{"compound": "trigonal ordered InAs0.5Sb0.5", "space_group": "P3m1", "system": "+3% equibiaxial strain in (0001)", "method": "SevenNet-l3i5 (machine-learned potential)", "remark": "without LO-TO splitting", "ω_max(Γ) [cm⁻¹]": 194}
{"compound": "hexagonal BiBr3", "space_group": "P6322", "method": "rev-vdW-DF2", "CBM effective mass [m₀]": 0.57}
{"compound": "rhombohedral Cr4MoN5", "space_group": "R-3m", "method": "PBE", "cell volume per atom [Å³ per atom]": 9.2}
{"compound": "trigonal GaAlNAs", "space_group": "P3m1", "system": "-1% equibiaxial strain in (0001)", "method": "SevenNet-0 (machine-learned potential)", "lowest zone-centre optic mode frequency (negative when imaginary) [cm⁻¹]": 89.28}
{"compound": "tetragonal TlAlSe2", "space_group": "I4/mcm", "system": "+1.5% equibiaxial strain in (100)", "method": "PET-MAD-S 1.6 (machine-learned potential)", "cell volume per atom [Å³ per atom]": 27.0}
{"compound": "tetragonal SrSiN2", "space_group": "P4/nmm", "method": "PET-MAD-S 1.6 (machine-learned potential)", "remark": "without LO-TO splitting", "ω_max(Γ) [cm⁻¹]": 947}
{"compound": "Pb4SSe2Te", "space_group": "Cm", "method": "LDA", "remark": "doubtful: it includes the strain energy of another functional's geometry", "formation energy [eV/atom]": -0.49}
{"compound": "CsCl-type NiMn", "method": "SevenNet-l3i5 (machine-learned potential)", "K0 [GPa]": 168}
{"compound": "trigonal CdMnTe2", "space_group": "P3m1", "method": "PBE", "remark": "not the ground state", "maximum atom-resolved spin moment [Bohr magnetons]": 4.201}
{"compound": "rhombohedral CsLaCl4", "space_group": "R-3m", "system": "under an applied pressure of 3 GPa", "method": "rSCAN", "calculated minimum direct band gap [eV]": 4.833}
{"compound": "Ta3Mo2CrN6", "space_group": "C2/m", "system": "-2.25% biaxial strain in the (001) plane, other dimensions held", "method": "PBE", "electronic density of states near the Fermi level (within about 0.4 eV) [states/eV per atom]": 0.362, "energy difference ΔE with respect to the unstrained lattice [meV per atom]": 26.41, "average in-plane stress (σxx + σyy)/2 (tensile > 0) [GPa]": -18.79}
{"compound": "orthorhombic CaFeSn", "space_group": "Imm2", "method": "PBE", "cell volume per atom [Å³ per atom]": 22.7}
{"compound": "LaAl2Ge2", "space_group": "P-3m1", "method": "LAK", "electronic density of states near the Fermi level (within about 0.2 eV) [states/eV per atom]": 0.334}
{"compound": "orthorhombic ThReB4", "space_group": "Cmmm", "system": "+2% equibiaxial strain in (001)", "method": "MACE-MPA-0 (machine-learned potential)", "energy difference ΔE with respect to the unstrained lattice [meV per atom]": 13.87, "average in-plane stress (σxx + σyy)/2 (tensile > 0) [GPa]": 9.522}
{"compound": "tetragonal FeNi2Ge", "space_group": "P4/mmm", "system": "+2% equibiaxial strain in (001)", "method": "PBE", "remark": "not the ground state", "magnetic moment per atom [Bohr magnetons per atom]": 0.62}
{"compound": "defect chalcopyrite CdGa2Se4", "system": "-2% equibiaxial strain in (001)", "lab value": "unstrained CdGa2Se4 (I-4): smallest direct gap = 2.41 eV (optical absorption)", "method": "HSE06@PBE", "calculated minimum direct band gap [eV]": 2.252}
{"compound": "cubic PtCu2", "space_group": "Fm-3m", "method": "PET-OMAD-S (machine-learned potential)", "C11 [GPa]": 129.4, "C12 [GPa]": 145.0, "C44 [GPa]": -7.37}
{"compound": "ZrTa3Si4", "space_group": "Pmm2", "method": "rVV10", "electronic density of states near the Fermi level (within about 0.2 eV) [states/eV per atom]": 0.443}
{"compound": "orthorhombic CdIn2Se4", "space_group": "Aem2", "method": "r2SCAN", "remark": "doubtful: it includes the strain energy of another functional's geometry", "relative energy vs. I-42m ordering [meV per atom]": 9.702}
{"compound": "Pd3NiGe2Si2", "space_group": "Pm", "system": "+0.75% uniaxial strain along [100]", "method": "PBE", "lattice parameter a [Å]": 5.639, "length of lattice vector b [Å]": 3.498, "c-axis lattice parameter [Å]": 6.164, "ρ_calc [g/cm^3]": 7.911, "average nearest-neighbor distance ⟨dNN⟩ [Å]": 2.429, "shortest Ni nearest-neighbour distance [Å]": 2.404}
{"compound": "rhombohedral RbZn2BO3F2", "space_group": "R32", "method": "PBE", "cell volume per atom [Å³ per atom]": 17.9}
{"compound": "orthorhombic RuNbO4", "space_group": "Cmmm", "method": "PW91", "magnetic moment per atom [Bohr magnetons per atom]": 0.16}
{"compound": "MgBa2TeO6", "space_group": "Fm-3m", "method": "RPBE", "calculated band gap [eV]": 2.27}
{"compound": "InAlN2", "space_group": "P3m1", "lab value": "Al0.5In0.5N (alloy, wurtzite, P63mc): optical gap = 2.56 eV (film, sputtered on sapphire, degenerate n-type 10^20-10^21 cm-3, Burstein-Moss shifted)", "method": "r2SCAN", "calculated minimum direct band gap [eV]": 1.024}
{"compound": "BN", "space_group": "P63/mmc", "system": "-1% biaxial strain in the (0001) plane", "method": "vdW-DF-C09", "remark": "doubtful", "hole conductivity effective mass (directional harmonic mean) [m₀]": 1.091}
{"compound": "C", "system": "freestanding sheet, uniaxial strain of -2% in the sheet plane, transverse to the shortest primitive vector", "method": "non-SCC DFTB+LJ (tight binding)", "remark": "doubtful: the k-mesh, or the interpolation on it, may be too coarse; without LO-TO splitting", "ω_max(Γ) [cm⁻¹]": 1839}
{"compound": "hexagonal AlLi", "space_group": "P-6m2", "system": "at the lattice parameters of AlZn", "method": "PBE", "remark": "without LO-TO splitting", "ω_max(Γ) [cm⁻¹]": 401}
{"compound": "tetragonal GeHf5N8", "space_group": "I-4", "system": "-2% equibiaxial strain in (001)", "method": "PBE", "remark": "doubtful", "energy difference ΔE with respect to the unstrained lattice [meV per atom]": 32.16}
{"compound": "cubic ordered Mg0.75Zn0.25", "space_group": "Pm-3m", "method": "PET-OMat-S (machine-learned potential)", "remark": "without LO-TO splitting", "ω_max(Γ) [cm⁻¹]": 278}
{"compound": "delta-NbN", "system": "at the lattice parameters of HfN", "lab value": "unstrained NbN (Fm-3m): shear modulus = 165 GPa (Voigt average of elastic constants measured by neutron scattering), C12 = 134 GPa (295 K, neutron scattering), C44 = 117 GPa (295 K, neutron scattering); unstrained NbN (cubic, Fm-3m): Young's modulus = 360 GPa (298 K); unstrained NbN (hexagonal epsilon-NbN, P63/mmc): transverse speed of sound = 4.91 km/s (ceramic, 300 K, ultrasonic interferometry)", "method": "PBEsol", "electronic density of states near the Fermi level (within about 0.2 eV) [states/eV per atom]": 0.547, "Hill shear modulus [GPa]": 103.7, "E_VRH [GPa]": 268.8, "C12 [GPa]": 105.0, "C44 [GPa]": 72.63, "polycrystalline transverse sound velocity [km s⁻¹]": 3.655}
{"compound": "KAsO3", "space_group": "Fd-3m", "system": "at 16 GPa", "method": "PBE", "calculated band gap [eV]": 0.70}
{"compound": "GaN", "system": "under an applied pressure of 1.5 GPa", "lab value": "GaN (wurtzite, P63mc) at ambient pressure: band gap = 3.4 eV (at Γ)", "method": "LDA", "calculated band gap [eV]": 2.17}